1. K2LiTlCl6 [Fm-3m]: HSE06 computed band gap E<sub>g</sub> 2.95 eV
2. CdRhNiSn [F-43m]: HISS computed band gap E<sub>g</sub> 0.00 eV
3. 2H-MoTe2 [P63/mmc], +2.25% uniaxial strain along [1-100], other dimensions held: rev-vdW-DF2 computed band gap E<sub>g</sub> 0.62 eV [experiment: unstrained MoTe2 (2H, P63/mmc): band gap = 0.86 eV (300 K, near-infrared transmission in diamond anvil cell)]
4. trigonal RbKSSe [P3m1]: HSE06 computed band gap E<sub>g</sub> 2.06 eV
5. brookite TiO2 [Pbca]: r2SCAN computed band gap E<sub>g</sub> 2.73 eV [experiment: band gap = 3.2 eV (brookite, direct)]
6. TaGe [I41/amd]: mBEEF computed band gap E<sub>g</sub> 0.00 eV
7. hexagonal KH (potassium hydride) [P6<sub>3</sub>/mmc]: RS-DDH computed band gap E<sub>g</sub> 5.79 eV
8. Tl2SrPbBr6 [R3]: HSE06 computed band gap E<sub>g</sub> 4.33 eV